Simulation summary

Q: What does PBEsol give for α-bismuth iron oxide (+3% biaxial strain in the (0001) plane) (remark: doubtful)?
A: The ΔE vs. the undeformed cell is 19.36 meV per atom.

Q: What does PET-OMat-S+D3(BJ) (machine-learned potential) give for Sb6S2Se3Te4 (space group Cm)?
A: The E_form is -0.21 eV/atom.

Q: What does PBE give for Cs2SnBr2I4 (space group Imm2) (+1.6% uniaxial strain along [001])?
A: The volume is 46.3 Å^3/atom.

Task: estimate the PET-OMat-S (machine-learned potential) result for MnFe2CoNi8 (space group Pmm2) (-1.2% uniaxial strain along [010]).
Answer: ΔE vs. the undeformed cell 0.752 meV per atom and uniaxial stress (+ tensile, − compressive) -1.798 GPa

Task: estimate the PBEsol result for wurtzite gallium(III) antimonide (space group P63mc) (remark: doubtful: the gap is so narrow that the bands may be crossed or inverted).
Answer: calculated electronic band gap 0.02 eV
As measured, GaSb (P63mc) has a band gap of 0.84 eV (nanostructure, monochromated valence EELS onset).

Task: estimate the rev-vdW-DF2 result for PbGeCSi (space group P3m1) (at 1.5 GPa).
Answer: (V − V_0)/V_0 -2.591 %

Q: What does MACE-MPA-0 (machine-learned potential) give for ScInGa2N4 (space group Pm) (+4.5% uniaxial strain along [100], other dimensions held)?
A: The ΔE vs. the undeformed cell is 17.39 meV per atom and the uniaxial stress (+ tensile, − compressive) is 9.064 GPa.

Q: What does WC give for YNi5 (space group P6/mmm) (+3% biaxial strain in the (0001) plane, other dimensions held)?
A: The net magnetic moment μ is 0.24 μB per atom.

Q: What does vdW-DF-C09 give for ordered In0.5Ga0.5Te (space group I222) (-1.5% biaxial strain in the (001) plane)?
A: The volume is 29.1 Å^3/atom.

Q: What does PBE give for a nanosheet of HfTiSe2Te2?
A: The density of states N(E) averaged over approximately E_F ± 0.2 eV is 0.306 states/eV per atom.

Q: What does SevenNet-l3i5 (machine-learned potential) give for Mg4SnGeSi2O12 (space group P1) (+2% biaxial strain in the (100) plane)?
A: The volume is 12.7 Å^3/atom.

Task: estimate the MACE-MPA-0 (machine-learned potential) result for NaZn2Ge2 (space group I4/mmm) (+1% uniaxial strain along [001]).
Answer: ΔE vs. the undeformed cell 0.335 meV per atom and uniaxial stress (+ tensile, − compressive) 0.540 GPa